First-principles data

When a nitrogen interstitial (Nᵢ) in CdMg₂Se₃ (space group Cc, #9) is calculated with the study of a defect in DD-RSH-CAM (with r2SCAN+rVV10's lattice and size correction), the DD-RSH-CAM donor transition level below the conduction band minimum is 2.14 eV, the acceptor charge transition level (CTL) of the defect above E_V in DD-RSH-CAM is 2.97 eV and the min(E_T − E_V, E_C − E_T) for the deepest defect level in DD-RSH-CAM is 1.52 eV. We ran LDA on Sn₂AuNi(01-11) surface (space group P-3m1, #164) (no spin) and found that its work function φ is 4.77 eV. When spinel Sc₂MnSe₄(310) surface is calculated with r2SCAN (remark: on (310), O next to Sc, H to Sc and Se), the r2SCAN H₂O* dissociation barrier is 0.50 eV and the r2SCAN transition-state energy for H₂O dissociation is -0.774 eV. When germanium-site zirconium (ZrGe) in pyrite-type GeN₂ is calculated with r2SCAN, against HSE06's band edges, the defect acceptor level above the valence band edge is 3.12 eV and the ionization energy of the deepest defect level, measured from the nearer band edge is 0.74 eV. When SnMg₂SiAs₄ (space group I-4, #82) is calculated with HSE06 with spin-orbit coupling where it matters, at 300 K, the HSE06 density-of-states hole mass m_dh is 0.59 m_e. We ran G0W0 with the Bethe-Salpeter equation (from r2SCAN) on Na₃SbSe₃ (space group P2₁3, #198) (remark: estimated for the indirect exciton, with the direct one at 2.87 eV) and found that its calculated E_g^opt (G0W0+BSE) is 2.78 eV. We ran r2SCANh on Cu₈Ag₁₆P₈SeS₃₁ (space group P1, #1) and found that its calculated band-gap energy is 2.24 eV. We ran r2SCANh on Sr16Ge15RuO48 (space group Fm-3m) and found that its volume is 11.0 Å³/atom. We ran r2SCAN on TiAl2Si (space group I-4m2) and found that its density ρ is 3.69 g/cc, its energy relative to competing phases is 17 meV per atom, its cohesive energy is 4.55 eV per atom and its electronic DOS g(E_F) is 0.22 per eV per atom. We ran HSE06 on La₂O₂Se (space group P-3m1, #164) and found that its volume is 20.6 Å³/atom. When it is measured, the volume is 20.44 Å³/atom (diffraction). When Th₅PSe₄(001) surface (space group I4/mmm, #139) is calculated with RPBE, the ΔE_N (RPBE) is -0.82 eV. We ran r2SCAN+rVV10 on In₃₁AuSb₃₂ (space group P-43m, #215) and found that its compression modulus is 46 GPa. We ran r2SCAN on the (111) surface of B2 ScRu (space group Pm-3m) and found that its work function φ is 3.81 eV. When Mg₂BN₂Cl (space group C2/c, #15) is calculated with r2SCAN, the formation energy per atom is -1.40 eV per atom. When Al₃InSb₄ (space group P-43m, #215) is calculated with r2SCAN+rVV10, the density ρ is 4.66 g/cc, the energy relative to competing phases is 6 meV per atom and the cohesive energy is 3.36 eV per atom. When SnLuSbO₆(0001) surface (space group P312, #149) is calculated with r2SCAN, the specific surface energy is 1.40 J/m². When gamma-CuBr (space group F-43m, #216) is calculated with r2SCAN+rVV10, the compression modulus is 54 GPa. Experimentally, CuBr (F-43m) has a bulk modulus of 36.6 GPa (powder, high-pressure neutron diffraction). We ran r2SCAN on Ga₄Rh₅Fe (space group R-3m, #166) and found that its highest magnetic moment on any atom is 3.38 Bohr magnetons, its μ_0M_s is 0.00 T, its spin polarization ratio at the Fermi energy (absolute value) is 0.00 % and its magnetic energy difference ΔE = E_other − E_FM (lowest-energy other order) is -6 meV per magnetic atom. When Pd₄Gd₃Si₄(411) surface (space group Immm, #71) is calculated with r2SCAN+rVV10, the work function φ is 3.78 eV. When Bi₉In₆K₁₁ (space group P-1, #2) is calculated with r2SCAN+rVV10, the formation energy per atom is -0.47 eV per atom. When Ir₂Tb₂Si (space group C2/c, #15) is calculated with r2SCAN (remark: 4f moments left out), the magnetic moment per atom is 0.00 μB per atom. We ran r2SCAN on Zr₅Sc₃N₈ (space group R-3m, #166) and found that its formation energy per atom is -2.06 eV per atom. When BiGdSr (space group I4/mmm, #139) is calculated with PBEsol, the highest magnetic moment on any atom is 7.36 Bohr magnetons, the μ_0M_s is 0.90 T, the spin polarization ratio at the Fermi energy (absolute value) is 17 % and the magnetic energy difference ΔE = E_other − E_FM (lowest-energy other order) is 4 meV per magnetic atom. We ran r2SCAN on Al₃Cu₇La₂ (space group P2/m, #10) and found that its modulus of elasticity in shear is 49 GPa and its E is 127 GPa. When AlMoB MAB phase(010) surface (space group Cmcm, #63) (sites: 1) is calculated with RPA, on RPBE's structures, the ΔE_H* (RPA) is -0.68 eV, the ΔE_S* (RPA) is -2.10 eV and the RPA adsorption energy of H relative to that of S is 1.42 eV. When ScNiCu (space group Imma) is calculated with r2SCAN, the compression modulus is 137 GPa. When Al₂Ni₅Fe (space group Pbam, #55) is calculated with r2SCAN, the density ρ is 7.46 g/cc, the energy relative to competing phases is 17 meV per atom, the cohesive energy is 4.78 eV per atom and the electronic DOS g(E_F) is 0.45 per eV per atom. When Bi₃₁Ca₁₆AsO₆₄ (space group Cm, #8) is calculated with r2SCAN+rVV10, the formation energy per atom is -1.90 eV per atom. When Li₂NaAsO₄ (space group Pmn2₁, #31) is calculated with r2SCAN, the magnetic moment per atom is 0.00 μB per atom. When Cr₃ScMg₂S₈ (space group R-3m, #166) is calculated with r2SCAN, the modulus of elasticity in shear is 33 GPa and the E is 87 GPa. When Fe₅Ti(110) surface (space group Cmmm, #65) is calculated with r2SCAN, the specific surface energy is 2.51 J/m². We ran r2SCAN on Th₃SmN₄ (space group Pm-3m, #221) and found that its volume is 17.0 Å³/atom.